yttrium triiodide, freestanding sheet, at the lattice parameters of SbI₃ by PBEsol (remark: doubtful) -> hole effective mass (harmonic mean over directions) 0.576 m0
TiMoCN (No. 156) by LDA -> near-Fermi-level density of states (DOS, window half-width ≈ 0.2 eV) 0.877 states/eV per atom, average electron speed at the Fermi level 2.576 10⁵ m/s
Co (Fm-3m) by LDA -> near-Fermi-level density of states (DOS, window half-width ≈ 0.2 eV) 1.101 states/eV per atom, average electron speed at the Fermi level 3.915 10⁵ m/s, spin polarization around the Fermi energy -73.52 %, G_VRH 122.3 GPa, Young's modulus (Voigt–Reuss–Hill average) 317.1 GPa, elastic stiffness c11 358.8 GPa; vs experiment: Young's modulus 199.7 GPa (β (fcc), 298 K), C11 225 GPa (298 K); Co (P63/mmc): shear modulus 75 GPa
Y₂CdSe₄ (No. 156), under an applied pressure of 0.5 GPa by PBEsol -> conduction-band effective mass 0.77 m0
ordered PdTe₀.₅Se₀.₅S (No. 7) by PET-MAD-S 1.6 (machine-learned potential) -> volume 23.0 Å^3/atom
ZrSiO4 (R-3m) by rigid-ion Morse (force field) -> volume 23.9 Å^3/atom; vs experiment: ZrSiO4 (I41/amd): volume 10.99 Å³/atom (diffraction)
ordered In₀.₅Al₀.₅As₀.₅P₀.₅ (No. 6) by PBE -> ΔEf -0.38 eV atom⁻¹
ditantalum pentoxide (No. 65), uniaxial [001] strain of -2.4% by PET-OMat-S+D3(BJ) (machine-learned potential) -> volume 13.7 Å^3/atom; vs experiment: unstrained Ta2O5 (Pmmm): volume 12.73 Å³/atom (diffraction)
B1 tantalum(IV) carbide by r²SCAN -> volume 11.1 Å^3/atom; vs experiment: volume 11.04 Å³/atom (diffraction)
ordered Ba₀.₅Sr₀.₅TiO₃ (No. 38), (010) biaxial strain, ε = -1% by rigid-ion Morse (force field) (remark: doubtful) -> volume 12.3 Å^3/atom
Na₂HgGeO₄ (No. 25) by PBE -> ΔEf -1.06 eV atom⁻¹
quartz-type boron orthophosphate by PBE+D3(BJ) -> calculated VBM–CBM gap 7.45 eV
SnMoSe₄ (No. 10), at the lattice parameters of SnMoS₄ by rev-vdW-DF2 -> near-Fermi-level density of states (DOS, window half-width ≈ 0.2 eV) 0.544 states/eV per atom
ordered Sn₀.₂₅Si₀.₇₅O₂ (No. 5), under an applied pressure of 9 GPa by PBEsol -> distance from Si to its farthest first-shell neighbor 1.644 angstrom, volume change -27.95 %
ordered CdS₀.₅Te₀.₅ (No. 156), +1.5% (0001) biaxial strain, out-of-plane dimension fixed by PBEsol -> strain energy Es 3.859 meV per atom, average of the two in-plane principal stresses (tension taken as positive) 1.541 GPa
GdCuSb (No. 194) by PET-OMat-S (machine-learned potential) -> lowest zone-center optical phonon frequency (negative if imaginary) 51.72 cm-1
SnHfO₃ (No. 148) by rev-vdW-DF2 -> volume 17.2 Å^3/atom
Ba₃PtVO₆ (No. 167) by r²SCAN -> largest local spin magnetic moment μ_spin 2.460 μB
Tl₂MnGeTe₄ (No. 121), (001) biaxial strain, ε = +1.2% by PBEsol -> volume 29.5 Å^3/atom; vs experiment: unstrained Tl2MnGeTe4 (I-42m): volume 30.70 Å³/atom (175 K, diffraction)
In₂PbP₂ (No. 63), uniaxial [100] strain of -0.8% by PBE -> strain energy Es 0.621 meV per atom, σ (uniaxial, tension positive) -0.880 GPa
VZrCN (No. 160) by rev-vdW-DF2 -> calculated VBM–CBM gap 0.00 eV
ordered Ga₀.₅Al₀.₅Sb (No. 115), under uniaxial strain of +3% in the [110] direction, other dimensions fixed by PET-OMat-S (machine-learned potential) -> lowest zone-center optical phonon frequency (negative if imaginary) 59.71 cm-1
Sr3Ru2O7 (I4/mmm), -1.2% uniaxial strain along [001] by PBEsol -> unit-cell parameter a 3.919 angstrom, length of lattice vector c 20.06 angstrom, density ρ 6.218 g/cm³, mean distance to the closest neighbouring atom 2.102 angstrom, shortest Ru–neighbor distance in the first coordination shell 1.960 angstrom, distance from Ru to its farthest first-shell neighbor 1.978 angstrom; vs experiment: unstrained Sr3Ru2O7 (I4/mmm): a = 3.887, c = 20.732 Å (295 K, powder X-ray diffraction)
ordered Ba₀.₅Ca₀.₅TiO₃ (No. 99) by PBE -> incompressibility 71 GPa